Simulation summary

Calculations on BaNb2O6 in Pbcn with HSE06 yield a computed smallest direct gap of 5.122 eV. In experiments on BaNb2O6 (C2221), the band gap is 3.77 eV (powder, diffuse reflectance). Calculations on Na2MgGeS4 in I-42m with PET-MAD-S 1.6 (machine-learned potential) yield a formation energy of -1.2 eV per atom. Calculations on Ni2GeO4 in Fd-3m (+1.5% [110] uniaxial strain) with vdW-DF2 yield a volume of 11 Å³ per atom. With PET-OMat-S (machine-learned potential), we obtain for MgYPd in Pnma (remark: without LO-TO splitting) a highest zone-center phonon of 258 cm⁻¹. Calculations on ScZrP2 in R-3m (+2.4% [0001] uniaxial strain) with r2SCAN yield a volume of 19 Å³ per atom. With SOGGA11, we obtain for CrAsSiO in Pmma a volume of 14 Å³ per atom. With PET-OMat-S (machine-learned potential), we obtain for rutile-type IrO2 a volume of 11 Å³ per atom. As measured, it has a volume of 10.68 Å³/atom (diffraction). Calculations on LiRhS2 in R-3m with PBEsol+DMFT yield a largest lasting moment of a d shell in the paramagnet of 0.016 μB and a largest instantaneous moment of a d shell of 1.155 μB. With r²SCAN+SOC, we obtain for HfIr in Pm-3m (at the lattice parameters of TiIr) a density of states within about 0.2 eV of the Fermi level of 0.775 states/eV per atom. With r2SCAN, we obtain for ordered CaPd2As1.5Sb0.5 in P-4m2 (at the lattice parameters of Ba2Pd4As3Sb) a mean distance to the nearest neighbour of 2.738 Å and a mean distance from the Ca site to its 18 nearest neighbours of 3.533 Å. With PBEsol, we obtain for Cd3SbBr3 in Pm a transverse speed of sound in a polycrystal of 1.040 km/s and an elastic Debye temperature of 104.5 K. With PBEsol, we obtain for zinc blende CdSe a lattice constant a of 6.090 Å, a density of 5.628 g/cm³ and a mean distance to the nearest neighbour of 2.637 Å. Measurements on it find a = 6.05 Å (cubic, 300 K) and a density of 5.74 g/cm³ (zincblende, 300 K). With SevenNet-l3i5 (machine-learned potential), we obtain for LaRu2FeO6 in R3 (-2.4% (0001) biaxial strain) an energy relative to the unstrained cell of 7.494 meV/atom and a mean in-plane stress, positive in tension of -4.181 GPa. Calculations on Pt2AgCu3Al2 in R3m with LDA yield a density of states within about 0.2 eV of the Fermi level of 0.291 states/eV per atom. With BEEF-vdW, we obtain for LiSc2BiO6 in R3 (-2.25% (0001) biaxial strain) a computed band gap of 2.0 eV. With r2SCAN, we obtain for NaAlSe2 in I-42d a volume of 26 Å³ per atom. As measured, NaAlSe2 (C2/c) has a volume of 24.88 Å³/atom (diffraction). With PBEsol, we obtain for Rb3ReH6 in Fm-3m a magnetic moment of 0.2 μB per atom. Calculations on MnPt6In in P4/mmm with r2SCAN yield a lattice constant a of 3.968 Å, a lattice constant c of 7.931 Å, a density of 17.82 g/cm³, a mean distance to the nearest neighbour of 2.770 Å, a shortest distance from Pt to its first shell of neighbours of 2.758 Å and a longest distance from Pt to its first shell of neighbours of 2.853 Å. With PET-MAD-S 1.6+D3(BJ) (machine-learned potential), we obtain for hcp Ar in P63/mmc (at 4 GPa) a volume of 26 Å³ per atom. Calculations on Y3Pd2In3 in P-62m (-2.4% (0001) biaxial strain) with HSE06 yield a computed band gap of 0.0 eV. Calculations on Al5BNP3As2 in Pm with PBEsol yield a lowest optical phonon at the zone centre (negative if imaginary) of 66.29 cm⁻¹. Calculations on Cs2KHS2O8 in C2/m with PBEsol (remark: doubtful) yield a hole mass (harmonic mean over directions) of 5.492 m_e. With MACE-MPA-0 (machine-learned potential), we obtain for ordered AgAl0.5Ga0.5S2 in I-42m an elastic constant C44 of 24.72 GPa, a Poisson's ratio (Hill average) of 0.350, a longitudinal speed of sound in a polycrystal of 4.573 km/s, a transverse speed of sound in a polycrystal of 2.199 km/s and an elastic Debye temperature of 263.2 K. Calculations on ZnSi5 in Cmmm with PBEsol (remark: without LO-TO splitting) yield a highest zone-center phonon of 277 cm⁻¹. With r2SCAN, we obtain for Sc3As2Bi in P63/mmc a volume of 23 Å³ per atom. Calculations on CaHfSiGeO7 in P1 with PBEsol yield a volume of 13 Å³ per atom. Calculations on SrCu3Ge4O12 in Im-3 (at the lattice parameters of SrCu3Sn4O12) with PBEsol (remark: doubtful: two programs disagree under PBEsol) yield a shear modulus (Hill average) of 48.86 GPa, a Young's modulus (Hill average) of 125.3 GPa, an elastic constant C11 of 162.6 GPa, an elastic constant C12 of 62.80 GPa, an elastic constant C44 of 48.18 GPa and a Poisson's ratio (Hill average) of 0.283. Calculations on Co5B2 in C2/c with vdW-DF yield a magnetic moment of 0.7 μB per atom. Calculations on Cu6AlGe in P4/mmm (at the lattice parameters of Cu6InGe) with r²SCAN+rVV10 yield a density of states within about 0.2 eV of the Fermi level of 0.299 states/eV per atom. With optB88-vdW, we obtain for Mn4Fe3Ni in P-4m2 (remark: doubtful: it includes the strain energy of another functional's geometry) a formation energy of 0.0 eV per atom. With r2SCAN, we obtain for TiVCr2N4 in Pmmm (P = 6 GPa) a magnetic moment of 0.9 μB per atom. With r2SCAN, we obtain for MnCo2Pt9 in P4/mmm a density of states within about 0.4 eV of the Fermi level of 0.746 states/eV per atom, a spin polarisation near the Fermi level of -8.70 %, a shear modulus (Hill average) of 95.59 GPa, a Young's modulus (Hill average) of 253.0 GPa, an elastic constant C11 of 331.9 GPa and an elastic constant C12 of 197.6 GPa.